Calculated properties

formula; space group; system; measured; functional; remark; result
MnFe2; P-3m1, trigonal; +0.75% biaxial strain in the (0001) plane; -; DFT (PBE); -; net magnetization 1.69 μ_B/atom
SnBiSbSe4; -; sheet; -; PET-OMAD-S (machine-learned potential); -; mean in-plane stiffness (2D Young's modulus) 53.47 N/m
CuInO3; R3m; -0.8% uniaxial strain along [0001]; -; DFT (PBEsol); -; "DOS near EF (about ±0.2 eV) 0.369 states/eV per atom; strain energy Es 0.322 meV/atom; σ_uniaxial (tensile > 0) -1.284 GPa"
WMn; Pm-3m, cubic; -; -; r2SCAN meta-GGA; doubtful: it includes the strain energy of another functional's geometry; structural energy difference relative to the Cmmm form 123.8 meV/atom
γ-GaSe; R3m; -1.2% biaxial strain in the (0001) plane; unstrained GaSe (P63/mmc): volume = 24.13 Å³/atom (diffraction); PET-OMAD-S+D3(BJ) (machine-learned potential); -; volume per atom 22.4 Å³ per atom
cubic aluminum nitride; F-43m, cubic; -; AlN (P63mc): volume = 10.43 Å³/atom (diffraction); PW91; -; volume per atom 10.7 Å³ per atom
cubic vanadium monoxide; -; -; -; DFT-LDA; -; "DOS near EF (about ±0.2 eV) 1.149 states/eV per atom; average Fermi velocity 4.487 10⁵ m/s"
HfTiO4; P-4m2; -; HfTiO4 (orthorhombic alpha-PbO2 type, disordered, Pbcn): formation enthalpy = -2034 kJ/mol (powder, 298 K, oxide-melt solution calorimetry with tabulated oxide enthalpies); BLYP; -; ΔEf -3.33 eV/atom
GeHfO4; P21/c, monoclinic; -; -; DFT (PBE); -; average electron effective mass 0.41 mₑ
InAlO3; P63/mmc; -1% uniaxial strain along [0001]; -; DFT (PBEsol); -; static εr 10.3
germanium diselenide; P-3m1, trigonal; -; GeSe2 (amorphous): shear modulus = 10 GPa, Young's modulus = 27.5 GPa; DFT-LDA; -; "DOS near EF (about ±0.2 eV) 0.314 states/eV per atom; average Fermi velocity 3.658 10⁵ m/s; Hill shear modulus 16.74 GPa; VRH-averaged elastic modulus E 44.29 GPa; C11 113.1 GPa; C12 42.21 GPa"
YbYH2O4; Pm, monoclinic; -; -; MACE-MPA-0 (machine-learned potential); -; volume per atom 11.2 Å³ per atom
Re2WTiTe8; Pm, monoclinic; at 0.5 GPa; -; DFT-LDA; -; DOS near EF (about ±0.4 eV) 0.455 states/eV per atom
ordered HgSe0.5Te0.5; P3m1, trigonal; on the lattice of Cd2SeTe; -; Stillinger-Weber (force field); -; lowest ω_opt(Γ) (< 0 if imaginary) 41.24 cm^-1
Cu2SeBr2; Pmmm, orthorhombic; at 2 GPa; -; DFT-LDA; -; DOS near EF (about ±0.2 eV) 0.684 states/eV per atom
Ti2Ni; Fd-3m, cubic; +1.2% uniaxial strain along [001]; -; MEAM (force field); -; "strain energy Es 0.844 meV/atom; σ_uniaxial (tensile > 0) 1.469 GPa"
HfZrO4; C2/m; +1% biaxial strain in the (010) plane; -; DFT (PBE); -; "hole effective mass (harmonic mean over directions) 0.717 mₑ; strain energy Es 2.566 meV/atom; average in-plane stress (σxx + σyy)/2 (tensile > 0) 3.872 GPa"
Pr3CrB5C2; Cmcm; -; -; DFT (PBE); -; volume per atom 13.1 Å³ per atom
MnPd2As; Fm-3m, cubic; -; -; DFT (PBEsol); -; ΔEf -0.20 eV/atom
MgCd5Se3Te3; P3m1, trigonal; -; -; DFT (PBEsol); -; average electron effective mass 0.06 mₑ
yavapaiite-type BaMoP2O8; -; -0.8% biaxial strain in the (001) plane; -; DFT (PBEsol); -; net magnetization 0.17 μ_B/atom
ordered W0.5Mo0.5S2; Pm, monoclinic; +0.5% biaxial strain in the (001) plane; -; PBE+D3(BJ); -; "lattice parameter a 5.493 Å; lattice parameter b 3.171 Å; c 6.269 Å; mass per unit volume 6.488 g/cc; average nearest-neighbor distance 2.405 Å; shortest S–neighbor distance in the first coordination shell 2.402 Å"
IrGe; Pnma, orthorhombic; +1% biaxial strain in the (001) plane; unstrained IrGe (B13, MnP type, Pnma): band gap = 0 eV (a metal, no gap); WC; -; theoretical band gap Eg 0.00 eV
1T-palladium disulfide; P-3m1, trigonal; -; -; rev-vdW-DF2; -; "resistivity–mean free path product in the basal plane 19.78 10⁻¹⁶ Ω m²; ρλ along the c-axis 22.45 10⁻¹⁶ Ω m²"
Al5N3P2; R-3m, rhombohedral; -; -; DFT-LDA; -; "mass per unit volume 3.690 g/cc; average nearest-neighbor distance 2.158 Å; lattice parameter a 3.033 Å; c 40.48 Å; avg. 1NN shell distance (Al site) 2.097 Å"
HfZr2Se6; -; sheet; -; HSE06 hybrid DFT; -; ionisation energy 5.91 eV
Na4RuPtSb4; C2/m; -; -; BLYP; -; volume per atom 27.7 Å³ per atom
AgInV2O6; P4/mmm, tetragonal; -; -; DFT (PBEsol); doubtful; maximum site-projected spin moment 0.309 μB
Zr9CoNi6In14; Fm-3m, cubic; -; -; DFT (PBE); -; maximum site-projected spin moment 1.550 μB
MoReSe4; -; sheet; -; r2SCAN meta-GGA; -; workfunction 4.36 eV
ordered GeS0.125Se0.875; Cm, monoclinic; -1.5% uniaxial strain along [010]; -; HSE06@PBE; -; theoretical minimum direct band gap 1.419 eV
CoRu2O4; Fd-3m, cubic; -; -; DFT (PBEsol); doubtful; "mass per unit volume 7.472 g/cc; average nearest-neighbor distance 1.908 Å; lattice parameter a 8.330 Å; average Ru-site bond length (6 nearest neighbors) 2.057 Å"